Simulation summary

## ordered Sn0.25Ge0.125Si0.625 (P3m1)
PET-MAD-S 1.6 (machine-learned potential) results
V/N: 23.6 A^3/atom

## alpha-BiB3O6 (C2), +1.5% biaxial strain in the (100) plane
PBE results
V/N: 12.7 A^3/atom
measured: unstrained BiB3O6 (C2): volume 11.13 Å³/atom (diffraction)

## Ta4Nb3C7 (R-3m)
PET-OMat-S (machine-learned potential) results
V/N: 11.3 A^3/atom

## Ni3Sn2Sb2 (Cm)
PET-OMat-S (machine-learned potential) results
V/N: 18.5 A^3/atom

## ordered Hf0.25Ti0.75O2 (Cmmm)
GFN1-xTB (tight binding) results
V/N: 9.7 A^3/atom

## Tm3Fe7C2 (P63/mmc)
PBE results
V/N: 13.0 A^3/atom

## Bi2Ti2O7 (Fd-3m)
LAK results
V/N: 12.9 A^3/atom

## Cu2Ti3TeP6O24 (R3), -3% biaxial strain in the (0001) plane
r2SCAN results
V/N: 12.3 A^3/atom

## GeSi2 (C2/m), -1.5% biaxial strain in the (001) plane
SevenNet-0 (machine-learned potential) results
V/N: 21.0 A^3/atom

## Cu5FeF8 (R-3m)
PBE+U results
V/N: 14.1 A^3/atom

## MgZn3SnO6 (R3m)
RPBE results
V/N: 12.7 A^3/atom

## ordered In0.8Ga0.2Sb0.6P0.4 (Imm2)
PBE results
V/N: 31.1 A^3/atom

## AuAgAl (R3m)
PET-OMat-S (machine-learned potential) results
V/N: 17.4 A^3/atom

## Cu2HgSiSe4 (I-4), -2.4% biaxial strain in the (001) plane
MACE-MPA-0+D3(BJ) (machine-learned potential) results
V/N: 22.2 A^3/atom

## CdHg6Se3Te4 (R3m)
LDA results
V/N: 31.3 A^3/atom

## BaCdBiF (P4/nmm), under uniaxial strain of -1% in the [001] direction
PET-MAD-S 1.6 (machine-learned potential) results
V/N: 26.9 A^3/atom

## Ni3Cu3Si2 (R-3m)
PBE results
V/N: 11.4 A^3/atom

## SrVSb2 (I4/mmm), +0.5% (110) biaxial strain
PBEsol results
V/N: 26.1 A^3/atom

## B2NP (Pmm2)
SevenNet-0+D3(BJ) (machine-learned potential) results
remark: doubtful: it relaxed to a cell whose proportions differ from the given one's by over 8%
V/N: 12.6 A^3/atom

## rock-salt KF
PBEsol+D3(BJ) results
V/N: 17.8 A^3/atom
measured: volume 19.11 Å³/atom (diffraction)

## 1T-SnSe2 (P-3m1)
MACE-MPA-0+D3(BJ) (machine-learned potential) results
V/N: 25.8 A^3/atom
measured: volume 25.74 Å³/atom (diffraction)

## Mg3Cu5 (C222), under uniaxial strain of -1% in the [001] direction
PBEsol results
V/N: 13.8 A^3/atom

## SnPbSi4Ge6 (Pm), -1.5% biaxial strain in the (010) plane
optB88-vdW results
V/N: 24.9 A^3/atom

## HfNbSnO6 (Imm2)
MACE-MPA-0 (machine-learned potential) results
V/N: 11.0 A^3/atom